Q: What does LAK give for Fe1 Mn2 Pt3 (#47) (remark: not the ground state; doubtful: it includes the strain energy of another functional's geometry)?
A: The formation energy is -0.53 eV/atom.

Task: estimate the DFT-PBEsol result for C3 Si2 (#160) (+1% biaxial strain in the (0001) plane).
Answer: strain normal to the (0001) plane -0.221 %

Q: What does MACE-MPA-0 (machine-learned potential) give for Al1 In3 N4 (#215)?
A: The volume is 14.5 Å³/atom.

Q: What does HSEsol give for cubic lead titanium oxide (#221) (started as Pm-3m)?
A: The computed smallest direct gap is 2.660 eV.

Q: What does DFT-PBEsol give for BaAl2TiO6 (P4/mmm) (on the lattice of BaAl2HfO6)?
A: The computed band gap is 0.42 eV.

Q: What does DFT-HSE06 give for a sheet of CdNi2Br6?
A: The magnetic moment is 0.44 μB/atom.

Task: estimate the PBE+D3(BJ) result for Sb2Se2Te (R-3m).
Answer: lowest optical phonon at the zone centre (negative if imaginary) 58.14 cm⁻¹

Q: What does MACE-MPA-0 (machine-learned potential) give for Hf1 O6 Pb2 Zr1 (#225) (remark: without LO-TO splitting)?
A: The highest zone-center phonon is 800 cm-1.

Task: estimate the PET-MAD-S 1.6 (machine-learned potential) result for Pt3IrAl4 (R3) (+2% uniaxial strain along [0001]).
Answer: energy relative to the unstrained cell 3.691 meV/atom and uniaxial stress, positive in tension 3.977 GPa

Task: estimate the PW91 result for Br1 Cl2 Na3 (#187) (+3% biaxial strain in the (0001) plane).
Answer: energy relative to the unstrained cell 6.655 meV/atom and mean in-plane stress, positive in tension 1.407 GPa

Task: estimate the DFT-PBEsol result for N4 O4 Ta3 V1 (#8) (+3% uniaxial strain along [010]).
Answer: energy relative to the unstrained cell 9.324 meV/atom and uniaxial stress, positive in tension 8.086 GPa

Task: estimate the DFT-r2SCAN result for MoP (molybdenum phosphide) (#187) (+1.6% uniaxial strain along [0001]).
Answer: volume 14.6 Å³/atom
Experiment gives unstrained MoP (P-6m2) a volume of 14.35 Å³/atom (diffraction).

Q: What does MACE-MPA-0 (machine-learned potential) give for Cd1 Mg2 O4 Zn1 (#38)?
A: The formation energy is -2.02 eV/atom.

Q: What does PBE+D3(BJ) give for CsCl-type AuCd?
A: The volume is 18.5 Å³/atom.
When it is measured, the volume is 18.30 Å³/atom (diffraction).

Q: What does PBE0+D3(BJ) give for Ca1 Hf1 O6 Sc2 (#148) (at 3 GPa)?
A: The computed band gap is 6.95 eV.

Task: estimate the DFT (LDA) result for ZnS (zinc(II) sulfide) (#180).
Answer: bulk modulus 97 GPa
When ZnS (sphalerite, F-43m) is measured, the bulk modulus is 77.1 GPa (298 K, adiabatic, from single-crystal constants).

Task: estimate the PBE+U result for Ag2 F14 Mn1 V2 (#12).
Answer: volume 14.0 Å³/atom

Task: estimate the RPBE result for SiC (silicon carbide) (#187).
Answer: density of states within about 0.2 eV of the Fermi level 0.287 states/eV per atom and mean Fermi velocity 10.88 10⁵ m/s

Task: estimate the DFT-PBEsol result for O6 Ru1 Sr2 Ti1 (#87) (-1% biaxial strain in the (110) plane).
Answer: density of states within about 0.2 eV of the Fermi level 0.562 states/eV per atom

Task: estimate the PET-MAD-S 1.6 (machine-learned potential) result for CoP3 (cobalt triphosphide) (#204) (-0.75% biaxial strain in the (111) plane).
Answer: energy relative to the unstrained cell 1.539 meV/atom and mean in-plane stress, positive in tension -2.260 GPa

Q: What does DFT-PBEsol give for Hf1 N4 Zr3 (#166) (-1.5% uniaxial strain along [0001]) (remark: doubtful)?
A: The energy relative to the unstrained cell is 2.962 meV/atom.

Task: estimate the DFT-PBEsol result for Al3 Cd2 Ga1 S8 (#5) (+4.5% biaxial strain in the (010) plane, other dimensions held).
Answer: electron effective mass 0.23 m_e

Q: What does DFT-PBEsol give for Ba2CaWO6 (barium calcium tungstate) (#87) (+2.4% biaxial strain in the (110) plane)?
A: The computed smallest direct gap is 2.908 eV.
In experiments on unstrained Ba2CaWO6 (I4/m), the optical gap is 3.6 eV (at room temperature, from the onset of optical absorption).

Q: What does DFT-PBEsol give for NbWCo6 (P-6m2) (remark: doubtful)?
A: The magnetic moment is 0.05 μB/atom.